With DFT (PBEsol), we obtain for ordered YAl<sub>0.5</sub>In<sub>0.5</sub>O<sub>3</sub> (space group Cm, no. 8) ((100) biaxial strain, ε<sub>∥</sub> = -3%, ε<sub>⊥</sub> = 0) a calculated smallest valence-to-conduction band gap at the same k-point of 3.116 eV.

With PET-OMat-S (machine-learned potential), we obtain for face-centered cubic Pt an atomic volume of 15.6 Å³/atom. In the lab, it shows a volume of 15.09 Å³/atom (diffraction).

Calculations on Sr2Zn2In2GaPb3 (space group C2) with HSE06 hybrid DFT yield a calculated E<sub>g</sub> of 0.00 eV.

Calculations on Li (space group Im-3m) (-2.4% uniaxial strain along [001]) with r2SCAN meta-GGA yield a DOS within ~0.2 eV of E<sub>F</sub> of 0.440 states/eV per atom, a mean Fermi speed of 9.272 10⁵ m/s, a Drude plasma energy ħω_p averaged over directions of 6.953 eV, a bare in-plane plasma frequency ω<sub>p</sub>,ab of 6.938 eV, a Drude plasma frequency for light polarized along c of 6.982 eV and a product of resistivity and electron mean free path, averaged over directions of 9.674 10⁻¹⁶ Ω m². Experimentally, unstrained Li (Im-3m) has a plasma energy of 6.4 eV (by fitting optical data) and a plasma energy of 6.4 eV (Drude fit to optical data).

With DFT (PBEsol), we obtain for CaIn2SnO6 (space group R3) (+1.5% biaxial strain in the (10-10) plane, other dimensions held) a strain-induced change in total energy of 5.719 meV/atom and an average in-plane normal stress (+ tensile, − compressive) of 4.549 GPa.

With HSE06 hybrid DFT, we obtain for Ca2PtAuP2 (space group P-6m2) a bulk elastic modulus of 86 GPa.

Calculations on ordered Hf<sub>0.75</sub>Zr<sub>0.25</sub>N (space group P4/mmm, no. 123) with MACE-MPA-0 (machine-learned potential) yield a formation energy from the elements of -1.80 eV atom⁻¹.

Calculations on ZnC<sub>4</sub>H<sub>4</sub>SeS<sub>3</sub> (space group P1, no. 1) with r2SCAN meta-GGA yield a formation energy from the elements of -0.08 eV atom⁻¹.

With HSE06 hybrid DFT, we obtain for Ge<sub>3</sub>TiO<sub>8</sub> (space group Pmmm, no. 47) a calculated E<sub>g</sub> of 3.06 eV.

With r2SCAN meta-GGA, we obtain for Be<sub>3</sub>Hg<sub>2</sub>SSe<sub>4</sub> (space group R3m, no. 160) (remark: doubtful: the gap is so narrow that the bands may be inverted) an average electron effective mass of 0.08 mₑ.

Calculations on intermetallic BaPdNiAl (space group R3m, no. 160) with DFT-LDA yield a formation energy from the elements of -0.48 eV atom⁻¹.

Calculations on Sc2NiP (space group Amm2) with DFT-LDA yield a DOS within ~0.2 eV of E<sub>F</sub> of 0.735 states/eV per atom and a mean Fermi speed of 2.436 10⁵ m/s.

Calculations on ordered Mo<sub>0.5</sub>W<sub>0.5</sub>O<sub>2</sub> (space group P4/mmm, no. 123) with HSE06 hybrid DFT (remark: doubtful: the cell and its end members may not have kept one structure) yield an energy of mixing ΔE<sub>mix</sub> (reference states: MoO<sub>2</sub> and WO<sub>2</sub>, both in space group Fm-3m) of -231.0 meV/atom.

Calculations on ordered Sn<sub>0.5</sub>Ge<sub>0.25</sub>Si<sub>0.25</sub>O<sub>2</sub> (space group Cmm2, no. 35) with DFT (PBEsol) yield an ε<sub>s</sub> of 14.8.

Calculations on Zn3Ge (space group Pm-3m) (on the lattice of Cu3Ge) with vdW-DF3-opt2 yield a DOS within ~0.2 eV of E<sub>F</sub> of 0.275 states/eV per atom and a mean Fermi speed of 13.86 10⁵ m/s.

With DFT (PBEsol), we obtain for the magnesium oxide MgO (space group R3m, no. 160) a min. optical phonon freq. at Γ (imag. as negative) of 115.8 cm⁻¹.

Calculations on intermetallic InNbCu<sub>4</sub> (space group F-43m, no. 216) with DFT (PBEsol) yield a magnetic moment of 0.25 μ_B/atom.

With HSE06+D3(BJ), we obtain for Hf<sub>3</sub>S<sub>3</sub>SeTe<sub>2</sub> (space group P31m, no. 157) an elastic modulus C<sub>33</sub> of 53.81 GPa, an elastic modulus C<sub>44</sub> of 16.94 GPa and a polycrystalline Poisson's ratio ν (Hill average) of 0.207.

With GFN1-xTB (tight binding), we obtain for Al3PAs2 (space group I-4m2) an elastic modulus C<sub>44</sub> of 41.22 GPa, a polycrystalline Poisson's ratio ν (Hill average) of 0.301, an estimated Vickers hardness (empirical correlation) of 4.719 GPa, a polycrystalline longitudinal sound velocity of 5.714 km s⁻¹, a polycrystalline transverse sound velocity of 3.047 km s⁻¹ and a Debye temperature (elastic) of 364.3 K.

Calculations on Ti6In2N (space group P-3m1) (on the lattice of Ti6Al2N) with HSE06 hybrid DFT yield a calculated E<sub>g</sub> of 0.00 eV.

Calculations on the barium copper phosphide BaCuP (space group I4<sub>1</sub>md, no. 109) with HSE06 hybrid DFT yield a calculated E<sub>g</sub> of 0.93 eV.

Calculations on the francium lithium sulfide FrLiS (space group Cmcm, no. 63) with DFT (PBEsol) (remark: without LO-TO splitting) yield a highest optical phonon frequency at Γ of 670 cm⁻¹.

With GFN1-xTB (tight binding), we obtain for ordered Si<sub>0.5</sub>Ge<sub>0.5</sub> (space group Amm2, no. 38) (applied [100]–[001] shear of +4.5%) (remark: without LO-TO splitting) a highest optical phonon frequency at Γ of 436 cm⁻¹. In experiments on Si0.5Ge0.5 (diamond-type random alloy, Fd-3m), the highest zone-centre phonon is 490 cm⁻¹ (film, 300 K, Raman scattering).

Calculations on the calcium cadmium aluminum selenide CaCd<sub>2</sub>Al<sub>2</sub>Se<sub>6</sub> (space group P1, no. 1) with r²SCAN+D3(BJ) yield an average electron effective mass of 0.25 mₑ.

With DFT-LDA, we obtain for GaAl<sub>4</sub>N<sub>2</sub>Sb<sub>3</sub> (space group I-4m2, no. 119) a DOS within ~0.2 eV of E<sub>F</sub> of 0.386 states/eV per atom.

Calculations on intermetallic MnFe<sub>2</sub>Ni (space group P4/mmm, no. 123) (at 2.5 gigapascals) with HSE06 hybrid DFT yield a calculated E<sub>g</sub> of 0.00 eV.

Calculations on IrCoAl2 (space group Fm-3m) with DFT-LDA yield a DOS within ~0.2 eV of E<sub>F</sub> of 0.426 states/eV per atom and a mean Fermi speed of 3.518 10⁵ m/s.

With MACE-MPA-0 (machine-learned potential), we obtain for Rh2O3(II)-type Ga<sub>2</sub>O<sub>3</sub> (-2% uniaxial strain parallel to [001]) a min. optical phonon freq. at Γ (imag. as negative) of 135.0 cm⁻¹.

With r2SCAN meta-GGA, we obtain for ordered Ga<sub>0.25</sub>Al<sub>0.75</sub>P<sub>0.25</sub>As<sub>0.75</sub> (space group Cm, no. 8) ((010) biaxial strain, ε<sub>∥</sub> = -1.5%, ε<sub>⊥</sub> = 0) a min. optical phonon freq. at Γ (imag. as negative) of 72.21 cm⁻¹, a mean electronic dielectric constant ε<sub>∞</sub> of 8.515 and a long-wavelength index of refraction (isotropic average) of 2.918.

With r2SCAN meta-GGA, we obtain for intermetallic Zn<sub>3</sub>Ga<sub>5</sub> (space group R-3m, no. 166) an atomic volume of 16.7 Å³/atom.

Calculations on RbSrCO<sub>3</sub>F (space group P-6m2, no. 187) ((10-10) biaxial strain, ε<sub>∥</sub> = +2%, ε<sub>⊥</sub> = 0) with r2SCAN meta-GGA (remark: without LO-TO splitting) yield a highest optical phonon frequency at Γ of 1441 cm⁻¹.

Calculations on intermetallic PtCd<sub>3</sub> (space group C2/m, no. 12) with r2SCAN meta-GGA yield a mean bond length between the Cd site and its 12 nearest neighbours of 3.001 Å.